hexagonal tricobalt nitride ((11-20) biaxial strain, ε = -0.5%) was studied in vdW-DF2, where its magnetic moment equals 0.51 Bohr magnetons per atom. Within DFT-HSE06, CmSe2 [P4/nmm] is found to have a magnetic moment of 2.33 Bohr magnetons per atom. CoFeTiV [F-43m] was studied in TASK (remark: doubtful), where its magnetic moment equals 0.26 Bohr magnetons per atom. Within DFT-r2SCAN, quaternary Heusler CoFeGaMn [F-43m] ((001) biaxial strain, ε = -0.75%) is found to have a magnetic moment of 1.71 Bohr magnetons per atom. Experiment gives unstrained CoFeGaMn (F-43m) a saturation moment per atom of 0.8 μB (5 K, SQUID magnetometry). Within DFT-r2SCAN, Co3Ni4Pd [C2/m] ((100) biaxial strain, ε = -2%) is found to have a magnetic moment of 1.08 Bohr magnetons per atom. MnTi2S4 [C2/m] (at 2 GPa) was studied in DFT-r2SCAN, where its magnetic moment equals 0.47 Bohr magnetons per atom. Within DFT-HSE06, GaNiU [P-62m] (remark: doubtful: it relaxed to a cell whose proportions differ from the given one's by over 8%) is found to have a magnetic moment of 0.72 Bohr magnetons per atom. In the lab, GaNiU (P-62m) shows a saturation moment per atom of 0.433 μB (single crystal, along c). CoHfSi2Ta [I-4m2] was studied in MS0, where its magnetic moment equals 0.37 Bohr magnetons per atom.